Computed values

## rhombohedral SnSiO4 (R-3m, #166)
PBE results
volume: 22.3 Å^3/atom

## TaMnRhAl (F-43m)
PBE results
lowest q = 0 optical phonon frequency ν_opt (minus sign if imaginary): 176.6 1/cm

## cubic BaSrCrBiSe6 (F-43m, #216)
AM05 results
density of states N(E) averaged over approximately EF ± 0.2 eV: 0.881 states/eV per atom
spin polarization near EF: 47.98 %
largest atomic spin magnetic moment: 2.380 μ_B

## orthorhombic perovskite BaTiO3, +1% biaxial strain in the (100) plane
PBEsol results
lowest q = 0 optical phonon frequency ν_opt (minus sign if imaginary): 103.6 1/cm
mean high-frequency relative permittivity: 5.838
direction-averaged n(0): 2.416
experiment: unstrained BaTiO3 (P4mm): electronic permittivity 5.8 (from n squared); unstrained BaTiO3 (orthorhombic, Amm2): refractive index 2.395 (at 589 nm, least principal value)

## antifluorite K2O
PBEsol results
remark: without LO-TO splitting
maximum zone-center phonon frequency (no LO-TO splitting): 206 1/cm

## wurtzite AlP (P63mc, #186)
r2SCAN+D3(BJ) results
total (electronic + ionic) dielectric constant: 9.5
experiment: AlP (F-43m): static permittivity 9.8 (300 K)

## HfW2N3 (P-3m1)
LAK results
density of states N(E) averaged over approximately EF ± 0.4 eV: 0.492 states/eV per atom

## cubic Sr2TiSnO6 (Fm-3m, #225)
HSE06 results
computed energy gap: 4.80 eV

## TiSnSe4, 2D slab, +1% biaxial strain in its plane
PBEsol results
average nearest-neighbour interatomic distance: 2.590 angstrom
thickness excluding van der Waals radii: 3.116 angstrom
minimum first-shell distance around Sn: 2.693 angstrom
d_max from Sn to its first coordination shell: 2.747 angstrom

## monoclinic RuNi3Ge3Si (Pm, #6), -2.4% biaxial strain in the (001) plane
SevenNet-0 (machine-learned potential) results
volume: 13.5 Å^3/atom

## trigonal ScBiAl2O6 (P-3m1, #164)
HSEsol results
computed lowest direct band-gap energy E_dir: 3.607 eV

## orthorhombic NaFeF3 (Cmcm, #63)
HSE06 results
largest atomic spin magnetic moment: 3.745 μ_B
experiment: NaFeF3 (Pnma): ordered moment 4.246 μB (for Fe, 2 K, neutron powder diffraction)

## orthorhombic CaCo2CO (Fmmm, #69)
PET-OMat-S (machine-learned potential) results
remark: doubtful: it relaxed to a cell whose proportions differ from the given one's by over 8%
volume: 14.2 Å^3/atom

## tetragonal LaLuAl2O6 (I-42m, #121), +1.2% uniaxial strain along [001]
PBE results
cell length a: 5.272 angstrom
unit-cell edge length c: 7.653 angstrom
ρ_calc: 7.243 g/cm^3
average nearest-neighbour interatomic distance: 2.011 angstrom
minimum first-shell distance around Al: 1.913 angstrom
d_max from Al to its first coordination shell: 1.916 angstrom

## orthorhombic Sc3InN4 (Cmmm, #65)
PET-OMat-S (machine-learned potential) results
total energy minus that of the C2/m configuration in which 42% of pairs are unlike: 3.489 meV/atom

## tetragonal CuS (P42/mmc, #131), -0.5% uniaxial strain along [110]
MACE-MPA-0 (machine-learned potential) results
volume: 18.0 Å^3/atom
experiment: unstrained CuS (P63/mmc): volume 16.96 Å³/atom (295 K, diffraction)

## orthorhombic ScTaSnAs (Pmmn, #59)
PET-OMAD-S (machine-learned potential) results
remark: doubtful: it relaxed to a cell whose proportions differ from the given one's by over 8%
lowest q = 0 optical phonon frequency ν_opt (minus sign if imaginary): -69.65 1/cm

## SiP (C2/m)
HSE06 results
computed lowest direct band-gap energy E_dir: 1.609 eV
experiment: SiP (Cmc21): band gap 1.71 eV

## Ba2Ta2O7 (Imma), +0.75% biaxial strain in the (010) plane
PBE results
volume: 15.3 Å^3/atom

## CdAl2Se2Te2 (P1)
PET-OMAD-S (machine-learned potential) results
G_Hill: 18.45 GPa
VRH Young's modulus: 46.88 GPa
largest normal-mode wavenumber at the simulation cell's Brillouin-zone center: 373.0 1/cm
total energy minus that of the C2 configuration in which 67% of pairs are unlike: 34.34 meV/atom

## orthorhombic W5Ge3Si7 (Fmm2, #42), -2% uniaxial strain along [100]
PET-MAD-S 1.6 (machine-learned potential) results
volume: 13.6 Å^3/atom

## rhombohedral Ge3Si7 (R3m, #160), +2% biaxial strain in the (0001) plane
Tersoff (force field) results
strain energy Es: 10.39 meV/atom
average in-plane normal stress (+ tensile, − compressive): 3.887 GPa

## trigonal Ge3SnI8 (P3m1, #156)
r²SCAN results
harmonic mean of the directional hole effective masses: 3.295 mₑ

## fcc Ca (Fm-3m), at 2 GPa
PBE results
cell length a: 5.349 angstrom
ρ_calc: 1.739 g/cm^3
average nearest-neighbour interatomic distance: 3.783 angstrom
minimum first-shell distance around Ca: 3.783 angstrom
d_max from Ca to its first coordination shell: 3.783 angstrom
relative volume change: -9.317 %
experiment: Ca (fcc, Fm-3m) at ambient pressure: a = 5.59 Å (298 K); Ca (α, Fm-3m) at ambient pressure: density 1.55 g/cm³ (300 K)